According to LDA, tetragonal GeMoSi$_3$W in P4mm, #99 (biaxial ε$_∥$ = +2.4%, (001) plane) has a density of states within about 0.4 eV of the Fermi level of 0.132 states/eV per atom, an energy relative to the unstrained cell of 23.12 meV/atom and a mean in-plane stress, positive in tension of 10.97 GPa.
According to MACE-MPA-0+D3(BJ) (machine-learned potential), CdI2-type tin diselenide has a bulk modulus of 27 GPa.
At the rigid-ion Morse (force field) level, wurtzite MgO in P63mc shows an energy relative to the P42/mnm structure of -31.03 meV/atom.
At the PET-OMat-S (machine-learned potential) level, rhombohedral N$_5$Nb$_3$V$_2$ in R-3m, #166 (remark: without LO-TO splitting) shows a top optical phonon of 540 cm⁻¹.
At the SCAN level, KGe2Br5 in I4/mcm shows a calculated smallest direct gap of 2.377 eV.
According to r²SCAN, La2TiO5 in Pnma (+1% biaxial strain in the (010) plane) has a calculated band gap of 3.80 eV.
At the EAM (force field) level, tetragonal Co$_2$Fe$_2$NiPt in P4mm, #99 (biaxial ε$_∥$ = +1.2%, (001) plane) shows a volume of 11.6 Å³ per atom.
In the lab, LiPb (Pm-3m) shows a = 3.561 Å (B2). At the GGA-PBE level, beta-LiPb shows a lattice constant a of 3.564 Å, a density of 7.852 g/cm³ and a mean distance to the nearest neighbour of 3.087 Å.
Measurements on WSi2 (I4/mmm) find a volume of 13.48 Å³/atom (diffraction). At the LDA level, hexagonal WSi2 in P6222 shows a volume of 13.2 Å³ per atom.
At the GFN1-xTB (tight binding) level, AlB5N6 in P31m shows a volume of 6.7 Å³ per atom.
According to rev-vdW-DF2, WMoO6 in P21/m (-1% uniaxial strain along [001]) has a longest distance from Mo to its first shell of neighbours of 2.103 Å and a mean transverse strain of 0.075 %.
At the GGA-PBEsol level, rhombohedral Ga$_2$InO$_6$Sc in R3, #146 (biaxial ε$_∥$ = -0.75%, (0001) plane) shows a volume of 10.8 Å³ per atom.
At the LDA level, CuZnO2 in R-3m (at 12 GPa) shows a density of states within about 0.2 eV of the Fermi level of 0.462 states/eV per atom, a mean Fermi velocity of 2.635 10⁵ m/s, a spin polarisation near the Fermi level of -98.37 % and a largest spin moment on one atom of 0.537 μB.
According to HSEsol, sinoite (disilicon dinitride oxide) has a calculated smallest direct gap of 6.467 eV.
At the GGA-PBE level, Sn4Ge3C3 in Imm2 shows an energy of formation of 0.64 eV per atom.
According to r2SCAN+rVV10, rhombohedral NiPdSi$_4$ in R-3m, #166 (in the CoNiSi$_4$ lattice) has a density of states within about 0.2 eV of the Fermi level of 0.293 states/eV per atom.